Calculations on Ba₂As (space group I4/mmm) with HSE06 yield a volume per atom of 38 Å³ per atom. In the lab, it shows a volume of 38.07 Å³/atom (diffraction).